Computed values

We ran MACE-MPA-0 (machine-learned potential) on trigonal CrTiMoN₃ [P3m1] and found that its bulk modulus K is 235 GPa.
As measured, CdGa2S4 (I-4) has an electron mass of 0.19 m_e (single crystal, in the basal plane, 10 K, analysis of measured exciton spectra). When cubic CdGa₂S₄ (cadmium gallium sulfide) [Fd3̄m] is calculated with DFT-LDA (remark: doubtful: the result may have an error that comes from the set-up or the analysis), the electron effective mass is 0.27 m₀.
We ran rSCAN on 2H-aluminium nitride (-4.5% (112̄0) biaxial strain) and found that its strain energy per atom is 54.45 meV/atom and its average in-plane stress (tensile positive) is -18.00 GPa.
We ran r2SCAN meta-GGA on tetragonal LuMn₂O₄ [I4₁/a] and found that its largest single-site spin moment (m_max) is 3.340 Bohr magnetons.
We ran DFT-LDA on monoclinic GaAlAs₂ [Cm] (+2% biaxial strain in (001), no Poisson relaxation) and found that its calculated VBM–CBM gap is 0.50 eV.
When TeMoO6 [Pmm2] is calculated with DFT (PBE), the density ρ is 4.712 g/cm3, the average nearest-neighbor distance is 1.865 angstrom, the unit-cell parameter a is 3.809 angstrom, the lattice parameter b is 7.606 angstrom, the c is 3.888 angstrom and the average distance from the Te site to its 5 nearest neighbors is 1.918 angstrom.
We ran MS2 on a free-standing 2D crystal of Sb₂Se₃ (diantimony triselenide) (biaxial strain ε∥ = +2%) and found that its E_vac − E_CBM is 4.60 eV.
We ran DFT (PBE) on Li2CoCl4 [Cmmm] and found that its longest Co bond length in the first coordination shell is 2.453 angstrom.
We ran r2SCAN meta-GGA on cubic TaNbMn₄ [F4̄3m] (remark: doubtful) and found that its total magnetic moment per atom is 0.89 μ_B/atom.
When monoclinic BaSn₃O₄ [Cm] (under 2 GPa pressure) is calculated with rev-vdW-DF2, the unit-cell parameter a is 5.166 angstrom, the lattice parameter b is 4.836 angstrom, the c is 11.34 angstrom, the density ρ is 6.537 g/cm3, the average nearest-neighbor distance is 2.191 angstrom and the average distance from the Ba site to its 4 nearest neighbors is 2.582 angstrom.
When orthorhombic SiGe [Pmma] (+3% biaxial strain in (010), no Poisson relaxation) is calculated with GFN1-xTB (tight binding), the lowest zone-centre optic mode frequency (negative when imaginary) is 93.22 cm-1.
When orthorhombic Ga₃PSb₂ [Imm2] is calculated with GW (G₀W₀@PBE), the calculated minimum direct band gap is 0.804 eV.
We ran PET-MAD-S 1.6 (machine-learned potential) on tetragonal In₂GaAlP₄ [I4̄] (-1% (100) biaxial strain) and found that its atomic volume is 22.7 Å³ per atom.
We ran PBE+SOC on a free-standing 2D crystal of ZrWSe₄ and found that its work function φ is 4.90 eV.
When rhombohedral Si₃GeO₈ [R3̄] (+3% (0001) biaxial strain) is calculated with r2SCAN meta-GGA, the harmonic average of the effective mass of holes over crystal directions is 1.504 m₀.
We ran PBE+D3(BJ) on Mo3ReS5Se3 [Cm] (-2.4% biaxial strain in the (100) plane) and found that its calculated VBM–CBM gap is 0.00 eV.